Calculated properties

crystal  symmetry  case  lab value  functional  remark  result
lutetium scandium gold oxide Lu2ScAuO6  P-1, no. 2  -  -  r2SCAN meta-GGA  -  cell volume per atom 12.5 Å^3/atom
HoSeH  P-6m2  -  -  BEEF-vdW  not the ground state  net magnetic moment μ 1.29 μB per atom
scheelite SrWO4  I4_1/a, no. 88  shear strain of +3% between the [001] and [100] directions  -  vdW-DF  doubtful  hole effective mass (harmonic mean over directions) 3.032 m_e
copper tin bismuth antimonide CuSnBiSb  Pm, no. 6  -  -  DFT (PBEsol)  -  average distance from the Cu site to its 4 nearest neighbors 2.573 angstrom
Co3PtNi2  P3m1  -  -  DFT (PBEsol)  -  theoretical density 11.85 g/cc; mean NN distance 2.449 angstrom; unit cell dimension a 2.558 angstrom; cell parameter along the c axis 12.10 angstrom; average distance from the Co site to its 12 nearest neighbors 2.508 angstrom
GeF4  I-43m, no. 217  at p = 1 GPa  -  AK13  -  median photon energy of the optical transitions 15.40 eV
lanthanum yttrium copper oxide LaYCu2O4  P-3m1, no. 164  -  -  HSE06 hybrid DFT  -  bulk modulus K 116 GPa
magnesium neodymium nickel phosphide MgNdNi2P2  P-3m1, no. 164  -  -  PBEsol+U  -  cell volume per atom 15.1 Å^3/atom
Mn-Co compound MnCo  Pm-3m, no. 221  +4.5% strain along the [001] axis, no transverse cell relaxation  -  PBEsol+SOC  -  density of states within about 0.2 eV of the Fermi energy 0.924 states/eV per atom; maximum site-projected spin moment 2.812 Bohr magnetons; largest magnitude of the atomic orbital moment μ_L 0.041 Bohr magnetons
Pd7Ge  Fm-3m  -  -  AM05  -  density of states within about 0.2 eV of the Fermi energy 1.271 states/eV per atom; G_H 54.94 GPa; aggregate Young's modulus Y (VRH) 151.3 GPa; C11 242.8 GPa; C12 187.2 GPa; C44 86.42 GPa
Lu-Pt-In compound Lu6PtIn2  P-62m, no. 189  -  -  PET-OMat-S (machine-learned potential)  without LO-TO splitting  highest-frequency Γ mode without LO–TO splitting 122 cm-1
BeZnSeTe  Pmm2, no. 25  -  -  r2SCAN meta-GGA  without LO-TO splitting  highest-frequency Γ mode without LO–TO splitting 483 cm-1
Ge2Te  Cmcm  -  -  DFT-LDA  -  density of states within about 0.2 eV of the Fermi energy 0.150 states/eV per atom
In5AlP4As2  P3m1, no. 156  +3% isotropic strain within the (11-20) plane  -  HSE06 hybrid DFT  -  cell volume per atom 26.7 Å^3/atom
Np-Pd-In compound Np2Pd2In  P4/mbm, no. 127  -  -  r2SCAN+SOC  not the ground state  net magnetic moment μ 1.48 μB per atom
CsCl-type RuGa  -  -  a = 3.01 Å (diffraction)  r2SCAN meta-GGA  -  unit cell dimension a 3.000 angstrom; theoretical density 10.50 g/cc; mean NN distance 2.598 angstrom; shortest Ga nearest-neighbour distance 2.598 angstrom; longest center-to-vertex distance in the Ga coordination polyhedron 2.598 angstrom